Q: What does r²SCAN give for Ba1 Te4 Ti2 (space group C2/m, No. 12)?
A: The heat of formation is -1.15 eV atom⁻¹.

Task: estimate the r²SCAN+rVV10 result for Hg1 I2 In2 Te3 (space group C2, No. 5).
Answer: heat of formation -0.41 eV atom⁻¹

Task: estimate the r²SCAN result for Cu1 Ir1 Si2 (space group C2/m, No. 12).
Answer: heat of formation -0.39 eV atom⁻¹

Task: estimate the r²SCAN+rVV10 result for S5 Sn3 (space group P21/m, No. 11).
Answer: heat of formation -0.51 eV atom⁻¹

Q: What does r²SCAN+rVV10 give for Cu1 Ga2 Rh1 S5 (space group Pm, No. 6)?
A: The heat of formation is -0.72 eV atom⁻¹.

Task: estimate the r²SCAN result for Ga1 Si5 (space group P-6m2, No. 187).
Answer: heat of formation 0.27 eV atom⁻¹

Task: estimate the r²SCAN result for boron monophosphide (space group P63mc, No. 186).
Answer: heat of formation -0.48 eV atom⁻¹
Experiment gives BP (F-43m) a formation enthalpy of -115.5 kJ/mol (298 K, fluorine combustion calorimetry).

Task: estimate the r²SCAN+rVV10 result for Se2 Sn1 Zn1 (space group Pm, No. 6).
Answer: heat of formation -0.61 eV atom⁻¹

Q: What does r²SCAN give for Cr2 In1 Ti1 (space group P4/nmm, No. 129)?
A: The heat of formation is 0.00 eV atom⁻¹.

Q: What does r²SCAN give for Fe2 Sn1 Zr2 (space group P4/mbm, No. 127)?
A: The heat of formation is -0.23 eV atom⁻¹.

Task: estimate the r²SCAN+rVV10 result for LiCu10Ta4Ni2S16 (space group P-4m2).
Answer: heat of formation -0.70 eV atom⁻¹

Q: What does r²SCAN give for Al2 Ga2 Mn3 (space group C2/m, No. 12)?
A: The heat of formation is -0.23 eV atom⁻¹.

Q: What does r²SCAN give for Ni2 Si2 Y1 Zr1 (space group P21/m, No. 11)?
A: The heat of formation is -0.86 eV atom⁻¹.

Q: What does r²SCAN give for Al1 Na3 O12 Os2 Si2 (space group I41/acd, No. 142)?
A: The heat of formation is -2.17 eV atom⁻¹.

Q: What does r²SCANh give for O6 Sb1 V2 (space group P42/mnm, No. 136)?
A: The heat of formation is -2.34 eV atom⁻¹.

Task: estimate the r²SCAN+rVV10 result for Bi1 Pa2 S6 (space group C2/m, No. 12).
Answer: heat of formation -1.42 eV atom⁻¹